When monoclinic Nb5O12 (C2) (+0.8% biaxial strain in the (100) plane) is calculated with GGA-PBE, the cell volume per atom is 17.1 Å3/atom.

When NbZrSi2O8 (I-4m2) is calculated with SevenNet-0 (machine-learned potential), the cell volume per atom is 11.1 Å3/atom.

When rhombohedral AgAlO2 (R-3m) is calculated with GGA-PBEsol, the cell volume per atom is 10.4 Å3/atom. Measurements on AgAlO2 (P63/mmc) find a volume of 11.09 Å³/atom (diffraction).

We ran GGA-PBEsol on CaSnTi2O6 (Pmm2) and found that its cell volume per atom is 12.9 Å3/atom.

We ran r²SCAN on wurtzite GaP and found that its cell volume per atom is 20.6 Å3/atom. Experimentally, GaP (F-43m) has a volume of 20.24 Å³/atom (diffraction).

We ran GGA-PBEsol on CsCl-type LiHg (Pm-3m) (-0.75% uniaxial strain along [110]) and found that its cell volume per atom is 17.5 Å3/atom. When unstrained LiHg (Pm-3m) is measured, the volume is 17.76 Å³/atom (diffraction).

We ran GGA-PBEsol on CdZnSSe (Pmc21) (+2.4% uniaxial strain along [010]) and found that its cell volume per atom is 23.6 Å3/atom.

When monoclinic SnWO5 (Pm) (+3.6% uniaxial strain along [001]) is calculated with GGA-PBE, the cell volume per atom is 14.2 Å3/atom.

When monoclinic PtCo3GeSi3 (Pm) is calculated with GGA-PBE, the cell volume per atom is 13.0 Å3/atom.

When HfZrCl8 (P2) (+1.5% biaxial strain in the (001) plane) is calculated with rev-vdW-DF2, the cell volume per atom is 27.8 Å3/atom.

We ran GGA-PBE on rhombohedral BaAl2SnO6 (R32) (at 4 GPa) and found that its cell volume per atom is 11.1 Å3/atom.

We ran GGA-PBE on double perovskite Ba2MgWO6 (-4.5% uniaxial strain along [001]) and found that its cell volume per atom is 13.4 Å3/atom. In experiments on unstrained Ba2MgWO6 (Fm-3m), the volume is 13.35 Å³/atom (diffraction).

We ran GGA-PBEsol on ErMn2AlAs (I4mm) and found that its cell volume per atom is 16.3 Å3/atom.

We ran GGA-PBEsol on ScNiO3 (P4mm) (at 3 GPa) and found that its cell volume per atom is 10.2 Å3/atom.

When CuAu-ordered InGaSb2 is calculated with revTPSS, the cell volume per atom is 31.8 Å3/atom.

When trigonal Hf3ZrNb2N6 (P3m1) (-1% biaxial strain in the (0001) plane) is calculated with GGA-PBE, the cell volume per atom is 11.4 Å3/atom.

When monoclinic BeZnSTe (Cm) (+0.8% biaxial strain in the (001) plane) is calculated with GGA-PBEsol, the cell volume per atom is 20.5 Å3/atom.

When monoclinic MnCr2S4 (C2/m) is calculated with GGA-PBEsol, the cell volume per atom is 15.7 Å3/atom. As measured, MnCr2S4 (Fd-3m) has a volume of 18.45 Å³/atom (diffraction).

When MnRh (Pm-3m) is calculated with r²SCAN, the cell volume per atom is 13.8 Å3/atom. In experiments on it, the volume is 14.10 Å³/atom (diffraction).

When rhombohedral InGa2Al2N5 (R3m) (-1.6% biaxial strain in the (11-20) plane) is calculated with GGA-PBEsol, the cell volume per atom is 11.5 Å3/atom.

We ran GGA-PBE on tetragonal Ta2Te5 (I4/mmm) and found that its cell volume per atom is 50.4 Å3/atom.

We ran PET-MAD-S 1.6+D3(BJ) (machine-learned potential) on γ-Mg2GeO4 (+2% biaxial strain in the (110) plane) and found that its cell volume per atom is 10.2 Å3/atom. As measured, unstrained Mg2GeO4 (Fd-3m) has a volume of 10.01 Å³/atom (diffraction).

We ran PET-MAD-S 1.6 (machine-learned potential) on 4H-Ge and found that its cell volume per atom is 23.0 Å3/atom. When Ge (Fd-3m) is measured, the volume is 22.64 Å³/atom (298 K, diffraction).

When Pb2SeTe (Pm) (+3% biaxial strain in the (010) plane) is calculated with GGA-PBE, the cell volume per atom is 34.2 Å3/atom.

When LiAuCuIn (F-43m) is calculated with GGA-PBEsol, the cell volume per atom is 15.2 Å3/atom.

We ran GGA-PBEsol on monoclinic ZrSi3O8 (C2) (at 9 GPa) and found that its cell volume per atom is 9.5 Å3/atom.

We ran MACE-MPA-0 (machine-learned potential) on GeAl2O4 (Fd-3m) and found that its cell volume per atom is 11.2 Å3/atom.

We ran SevenNet-l3i5 (machine-learned potential) on orthorhombic Fe4O3F5 (Amm2) (-0.75% uniaxial strain along [010]) and found that its cell volume per atom is 11.8 Å3/atom.

We ran GGA-PBE on orthorhombic Sr2PdO3 (Immm) (+1.5% biaxial strain in the (100) plane) and found that its cell volume per atom is 15.9 Å3/atom. Experimentally, unstrained Sr2PdO3 (Immm) has a volume of 15.05 Å³/atom (diffraction).

When monoclinic La2ScLuO6 (Pm) is calculated with CHGNet 0.3.0 (machine-learned potential), the cell volume per atom is 14.8 Å3/atom.

We ran GGA-PBE on 2H-CuGaO2 (P63/mmc) (-1.5% biaxial strain in the (0001) plane) and found that its cell volume per atom is 11.2 Å3/atom. As measured, unstrained CuGaO2 (R-3m) has a volume of 11.32 Å³/atom (diffraction).

We ran PET-OMAD-S+D3(BJ) (machine-learned potential) on MgZn2O3 (Cmc21) (+1% biaxial strain in the (010) plane) and found that its cell volume per atom is 11.7 Å3/atom.